[PBE] rutile-type FeF2 (remark: doubtful: it relaxed to a cell whose proportions differ from the given one's by over 8%): calculated bandgap energy = 0.4 eV
[r²SCAN+D3(BJ)] HfCl4 (C2/c): average high-frequency dielectric constant = 3.117, n∞ (orientational average) = 1.766
[r²SCAN] ordered In0.6Al0.4Sb (C2, #5): electron effective mass = 0.05 m_e
[r²SCAN] AgCuAl2 (P-6m2, #187), ε_biax = -1.5% in the (0001) plane: volume per atom = 15 A^3/atom
[LDA] Ni2In3 (P-3m1), at 6 GPa: volume per atom = 16 A^3/atom [experimental value: Ni2In3 (P-3m1) at ambient pressure: volume 17.65 Å³/atom (diffraction)]
[PBE] Ba2TiSnO6 (P4/mmm, #123): calculated smallest valence-to-conduction band gap at the same k-point = 2.068 eV
[PBEsol] Ti3GeO8 (Pm): volume per atom = 16 A^3/atom
[r²SCAN] Ba2ZrSnO6 (P4/mmm, #123), uniaxial strain ∥ [001]: +3%: electron effective mass = 0.32 m_e
[PBEsol] ZrWMo2N4 (P2/m): D(E) averaged from about 0.2 eV below to about 0.2 eV above EF = 0.441 states/eV per atom
[r²SCAN] ordered Ge0.375Si0.625 (Cmm2, #35), uniaxial strain ∥ [010]: +0.8%: volume per atom = 21 A^3/atom
[PET-MAD-S 1.6 (machine-learned potential)] ZrAg (R-3m, #166): volume per atom = 20 A^3/atom [experimental value: ZrAg (P4/nmm): volume 19.85 Å³/atom (diffraction)]
[MACE-MPA-0 (machine-learned potential)] MnTe (P63/mmc, #194), ε_biax = +1.2% in the (0001) plane: total energy per atom referenced to zero strain = 1.526 meV atom⁻¹, average in-plane normal stress (+ tensile, − compressive) = 0.846 GPa